First-principles data

[RPBE] Ru [Fm-3m], neutral Ru vacancy, 27-atom cell: density of states within about 0.4 eV of the Fermi level = 1.097 states/eV per atom
[GGA-PBEsol] InGaNAs [P3m1, trigonal], (11-20) surface, 7.5 Å film: ionization potential = 5.11 eV
[r²SCAN] WMo2C3 [P-6m2, hexagonal]: density of states within about 0.4 eV of the Fermi level = 0.187 states/eV per atom
[r²SCAN] LuSi2NbO8 [I-4m2, tetragonal]: elastic constant C44 = 102.2 GPa, Poisson's ratio (Hill average) = 0.294, longitudinal speed of sound in a polycrystal = 7.914 km/s, transverse speed of sound in a polycrystal = 4.273 km/s, elastic Debye temperature = 641.5 K
[GGA-PBE] Ge2STe [Cm], (010) surface, 10.1 Å film: surface energy = 0.26 J/m²
[r²SCAN] hafnia [Pbca, orthorhombic]: lattice constant a = 5.162 Å, lattice constant b = 5.292 Å, lattice constant c = 10.14 Å, density = 10.09 g/cm³, mean distance to the nearest neighbour = 2.094 Å, shortest distance between two atoms = 2.052 Å [experiment: a = 5.06, b = 10.017, c = 5.228 Å (diffraction, on the paper's own axes); HfO2 (phase not stated): density 10.2 g/cm³]
[PET-OMAD-S (machine-learned potential)] B2 TiOs, (110) surface, 6.5 Å film: surface energy = 2.96 J/m²
[GGA-PBEsol] HfZrTiN3 [Imm2, orthorhombic], (010) surface, 6.7 Å film: work function = 2.48 eV
[r²SCAN+D3(BJ)] ordered SnS1.75Se0.25 [Pm, monoclinic], neutral Vac_Sn (site 3 of 4), 24-atom cell, from the pure elements: defect formation energy = 4.62 eV
[PET-OMat-S (machine-learned potential)] Th3Co3SnPb2 [Amm2, orthorhombic]: bulk modulus = 101 GPa
[GGA-PBE] LiCo3Fe3SiGe3 [R3m, rhombohedral]: density = 7.303 g/cm³, mean distance to the nearest neighbour = 2.389 Å, lattice constant a = 4.974 Å, lattice constant c = 19.01 Å, mean distance from Ge to its 6 nearest neighbours = 2.468 Å, mean distance from Si to its 6 nearest neighbours = 2.412 Å
[r²SCAN] Mg2Sb3 [P-3m1, trigonal], (11-20) surface, 4.8 Å film (remark: doubtful: it includes the strain energy of another functional's geometry): surface energy = 0.39 J/m²
[r²SCAN+D3(BJ)] ε-gallium(II) telluride, sheet, 2 layers: mean distance to the nearest neighbour = 2.546 Å, height between the outermost atoms = 13.48 Å, mean spacing of the layers = 8.534 Å
[GGA-PBE] CuAuSn [I4/mmm, tetragonal]: density of states within about 0.2 eV of the Fermi level = 0.318 states/eV per atom
[r²SCAN] MnFe2Co [P4mm, tetragonal], (110) surface, 8.0 Å film: density of states within about 0.2 eV of the Fermi level = 0.834 states/eV per atom, spin polarisation near the Fermi level = -54.85 %, largest spin moment on one atom = 3.715 μB
[GGA-PBEsol] Ga2AlSb3 [P3m1], neutral Ga vacancy (site 2 of 2), 24-atom cell, from the pure elements (remark: doubtful): defect formation energy = 1.92 eV
[rVV10] dhcp cobalt [P6_3/mmc, hexagonal], (0001) surface, 18.2 Å film: net moment = 1.62 μB per atom
[GGA-PBEsol] zinc-blende gallium(III) nitride, (110) surface, 11.1 Å film: electron affinity = 4.25 eV [experiment: GaN (P63mc): electron affinity 4.06 eV (approximate)]
[GGA-PBE] pyrochlore Lu2Zr2O7 [Fd-3m, cubic] (remark: doubtful: it includes the strain energy of another functional's geometry): energy of formation = -3.44 eV per atom
[HSE06@PBE] ordered Ge0.2Si0.8 [C2/m, monoclinic], (100) surface, 11.3 Å film, hydrogen-capped: calculated smallest direct gap = 1.811 eV
[rSCAN] willemite-II silicon nitride, In_Si, 1 in 12 (remark: doubtful: it includes the strain energy of another functional's geometry): substitution energy = 4.97 eV
[r²SCAN] ordered Mg0.5Zn0.5Se [R3m, rhombohedral], neutral Vac_Se (next to 3 Mg and 1 Zn), 28-atom cell, from the pure elements (remark: doubtful: it includes the strain energy of another functional's geometry): defect formation energy = 4.00 eV
[LDA] brookite (titania), (010) surface, 4.6 Å film: electron affinity = 5.12 eV [experiment: TiO2 (rutile, P42/mnm): electron affinity 4 eV]
[revPBE] CoNiSi4 [R-3m, rhombohedral] (remark: doubtful: it includes the strain energy of another functional's geometry): energy of formation = -0.36 eV per atom